First-principles data

Q: What does r2SCAN give for TiH3 [P63/mmc, No. 194]?
A: The volume is 6.0 A^3/atom.

Task: estimate the r2SCAN result for Ag2CaSr2 [P4/mbm, No. 127].
Answer: magnetic moment per atom 0.00 μB/atom

Q: What does PBE give for Cr5Fe2S8 [P-3m1, No. 164]?
A: The largest atomic magnetic moment is 2.62 Bohr magnetons, the magnetisation μ_0M is 0.43 T and the unsigned degree of spin polarisation at E_F is 57 %.

Task: estimate the PBE result for spinel MgV2O4 [Fd-3m].
Answer: magnetic moment per atom 0.00 μB/atom

Task: estimate the a learned potential, on a structure that the potential relaxed and DFT didn't result for Cs3NiGeO5 [C2/m].
Answer: MLIP-relaxed volume (no DFT relaxation) 22.36 A^3/atom, ΔE_f with both energy and relaxation from an ML potential instead of DFT -1.704 eV per atom and ML-potential decomposition energy (negative if stable, structure relaxed by the potential and not by DFT) 38 meV/atom

Q: What does HSE06 give for RbSnSb [Imm2]?
A: The calculated bandgap is 0.94 eV.

Task: estimate the PBE result for FeCuSr2O4 [Fmmm, No. 69].
Answer: calculated smallest direct gap 0.73 eV

Q: What does r2SCAN give for CuOHF [P21/c, No. 14]?
A: The density is 4.22 g/cc, the energy above the lowest-energy combination of other phases is -16 meV/atom and the atomisation energy per atom is 3.80 eV per atom.

Q: What does r2SCAN+rVV10 give for NiCs2Se4 [C2/m, No. 12] (remark: the crystal is unstable)?
A: The −ΔE_rxn for O2 uptake is 4.04 eV per molecule.

Task: estimate the r2SCAN result for ReNiSbO6 [P42nm, No. 102].
Answer: magnetic moment per atom 0.00 μB/atom

Q: What does r2SCAN give for Hg3Tl2S4 [C2/c, No. 15]?
A: The magnetic moment per atom is 0.00 μB/atom.

Task: estimate the r2SCAN result for SnPdNi4Lu12 [Immm, No. 71].
Answer: density 10.39 g/cc, atomisation energy per atom 4.79 eV per atom and density of states at the Fermi energy 0.712 per eV per atom

As measured, TaBO4 (I41/amd) has a volume of 8.82 Å³/atom (diffraction).
Q: What does HSE06 give for zircon-type TaBO4?
A: The volume is 8.8 A^3/atom.

Q: What does r2SCAN+rVV10 give for Y2Ca2Sb2O [I4/mmm, No. 139]?
A: The density is 5.12 g/cc, the energy above the lowest-energy combination of other phases is 126 meV/atom, the atomisation energy per atom is 4.79 eV per atom and the density of states at the Fermi energy is 0.49 per eV per atom.

Q: What does r2SCAN give for PtMgBa [Pnma, No. 62]?
A: The volume is 26.8 A^3/atom.

Q: What does r2SCAN give for Ta3LaSr2O11 [Immm, No. 71]?
A: The density is 7.04 g/cc, the energy above the lowest-energy combination of other phases is 24 meV/atom and the atomisation energy per atom is 7.06 eV per atom.

Q: What does r2SCAN give for WMn2B2 [Cmmm]?
A: The density is 10.70 g/cc, the energy above the lowest-energy combination of other phases is 59 meV/atom, the atomisation energy per atom is 5.71 eV per atom and the density of states at the Fermi energy is 0.44 per eV per atom.

Task: estimate the G₀W₀@r2SCAN result for Sc(SO4)Br [P4/nmm].
Answer: calculated difference between the direct and fundamental G0W0 band gaps without excitonic effects 0.12 eV

Task: estimate the r2SCAN result for NbAgO3 [R3, No. 146] (non-spin-polarized).
Answer: ΔE_f -2.08 eV per atom

Experimentally, BaMg2Bi2 (P-3m1) has a density of 5.95 g/cm³ (Al2CaSi2 type, X-ray density).
Q: What does r2SCAN give for BaMg2Bi2 [P-3m1]?
A: The density is 5.86 g/cc, the energy above the lowest-energy combination of other phases is -99 meV/atom and the atomisation energy per atom is 2.80 eV per atom.

Q: What does PBE give for AlN [Fm-3m, No. 225]?
A: The magnetic moment per atom is 0.00 μB/atom.

Q: What does PBE+U give for PdMnCl6 [R-3, No. 148]?
A: The volume is 23.3 A^3/atom.

Task: estimate the r2SCAN+rVV10 result for Hg2NaCsS3 [Pmm2, No. 25].
Answer: ΔE_f -0.70 eV per atom

Task: estimate the PBE result for TlF [F-43m, No. 216].
Answer: magnetic moment per atom 0.00 μB/atom

Q: What does r2SCAN+U give for CoMgSr3O6 [Cmcm, No. 63]?
A: The largest atomic magnetic moment is 2.18 Bohr magnetons, the magnetisation μ_0M is 0.00 T and the energy of the lowest non-ferromagnetic order relative to the ferromagnetic state is -6 meV per magnetic atom.

Q: What does r2SCAN give for VTaYLuO8 [C2, No. 5]?
A: The density is 7.29 g/cc.

Q: What does r2SCAN give for Cs3OCl [R-3, No. 148]?
A: The density is 3.87 g/cc, the energy above the lowest-energy combination of other phases is 33 meV/atom and the atomisation energy per atom is 2.79 eV per atom.

Task: estimate the PBE result for MnCa2AsCl3 [P4/mmm, No. 123].
Answer: density 2.92 g/cc, energy above the lowest-energy combination of other phases 247 meV/atom and atomisation energy per atom 3.67 eV per atom

Task: estimate the r2SCAN+U result for IrCrF6 [R-3, No. 148].
Answer: magnetic moment per atom 0.38 μB/atom

Q: What does r2SCAN give for BaPtC2 [P4/mmm]?
A: The calculated bandgap is 0.00 eV.

Task: estimate the r2SCAN result for CoHf4P [P4/mcc, No. 124].
Answer: ΔE_f -0.61 eV per atom

Q: What does r2SCAN linear response give for distorted infinite-layer FeCaO2?
A: The magnon band width W_mag (linear-response method) is 79 meV, the θ_CW (linear response) is -529 K and the spin-wave speed c from linear-response exchange parameters is 30.6 km/s.